Calculated properties

PBEsol run on TiNi2Si3 (space group R3m) finished: volume = 13.5 Å³/atom
PBEsol run on CrCdO6I (space group P-31c), moments aligned ferromagnetically finished: volume = 12.1 Å³/atom
SG4 run on MgYAg2 (space group P4/mmm) finished: volume = 20.6 Å³/atom
r2SCAN run on Ta4Ti5 (space group I4/mmm) finished: volume = 17.6 Å³/atom
SevenNet-l3i5+D3(BJ) (machine-learned potential) run on Kr (space group P63/mmc) finished: volume = 51.0 Å³/atom
PBEsol run on Sc3VRu4 (space group R-3m), (0001) biaxial strain, ε = +1.5% finished: volume = 15.4 Å³/atom
HSE06 run on GdCoGe3 (space group Pmn21) finished: volume = 18.0 Å³/atom
HSE06+D3(BJ) run on SrSb4O6Br2 (space group I4/mmm) finished: volume = 16.8 Å³/atom
HSE12s run on BaCa2NP (space group P4/mmm), at p = 3 GPa finished: volume = 23.3 Å³/atom
BEEF-vdW run on In5N2P2Sb (space group R3m), at p = 4 GPa finished: volume = 22.7 Å³/atom
PBEsol run on TlScF6 (space group R-3) finished: volume = 16.0 Å³/atom
PET-OMat-S+D3(BJ) (machine-learned potential) run on Ga5NPAs3 (space group Cm), at p = 2 GPa finished: volume = 19.1 Å³/atom
PBEsol run on CaRhCl6 (space group R-3) finished: volume = 23.0 Å³/atom
rev-vdW-DF2 run on Mo2V2STe7 (space group P3m1), uniaxially strained by +1% along [0001] finished: volume = 24.4 Å³/atom
M06-SX run on rock-salt YSe (space group Fm-3m), -0.8% uniaxial strain along [001] finished: volume = 23.7 Å³/atom [lab value: unstrained YSe (Fm-3m): volume 23.76 Å³/atom (diffraction)]
PBEsol run on Ca2MnS3 (space group P-3m1) (remark: not the ground state) finished: volume = 20.3 Å³/atom
SevenNet-0 (machine-learned potential) run on Mo3Co3Cu (space group R3m), at p = 4 GPa finished: volume = 13.1 Å³/atom
r2SCAN+SOC run on Sc3Cu2Li (space group P4/mmm) finished: volume = 18.5 Å³/atom
MEAM (force field) run on Pt2Al3 (space group P-3m1), uniaxially strained by +2.4% along [0001] finished: volume = 16.4 Å³/atom
PBEsol run on MnFePtNi9 (space group P4mm) finished: volume = 11.0 Å³/atom
SOGGA run on FeMnPtAu5 (space group Pmm2) finished: volume = 15.6 Å³/atom
vdW-DF-cx run on Ti6IrBi (space group Pm-3), at p = 1.5 GPa finished: volume = 16.4 Å³/atom
Stillinger-Weber (force field) run on ordered Hg0.2Cd0.8S (space group I-4) finished: volume = 24.9 Å³/atom
HSE06 run on ZnAl2Se2S2 (space group P-4) finished: volume = 22.6 Å³/atom
r2SCAN+D3(BJ) run on Ti2Ag (space group I4/mmm), uniaxially strained by -0.75% along [001] finished: volume = 16.7 Å³/atom
PET-OMat-S (machine-learned potential) run on Ir8Ge (space group I4/mmm), (110) biaxial strain, ε = +1% finished: volume = 14.7 Å³/atom
vdW-DF-C09 run on ZnNbF6 (space group Fm-3m), (001) biaxial strain, ε = -0.5% finished: volume = 15.6 Å³/atom
PET-OMat-S (machine-learned potential) run on CrCo2 (space group Cmcm), +1% biaxial strain in the (001) plane finished: volume = 10.8 Å³/atom
WC run on Ba2HfOS3 (space group Immm) finished: volume = 23.7 Å³/atom
SOGGA11 run on Cs3H2F (space group Cmcm) finished: volume = 43.9 Å³/atom
rev-vdW-DF2 run on WSnS4 (space group Pmmn) finished: volume = 21.0 Å³/atom
PBEsol run on YNi2TaO6 (space group R3) finished: volume = 11.1 Å³/atom